DFT results

low cristobalite (SiO2), (001) surface, 12.3 Å thick | HSE06 | computed band-gap energy 5.53 eV [experimental value: bulk SiO2 (quartz, P3121): band gap = 9.0 eV (approximate)]
Ag1 Ca1 La1 Y1 (110) (space group P4mm), 10.2 Å thick | SevenNet-l3i5 (machine-learned potential) | specific surface energy 0.47 J m-2
LaZn4 (space group Cmcm) | HSE06 (remark: doubtful: it includes the strain energy of another functional's geometry) | heat of formation -0.34 eV per atom [experimental value: formation enthalpy = -162 kJ/mol (give or take 0.031, at 298 K, by solution calorimetry in tin)]
Al2 Cu1 Se4 (101) (space group I-42m), 9.5 Å thick | LDA (remark: doubtful: it includes the strain energy of another functional's geometry) | specific surface energy 0.79 J m-2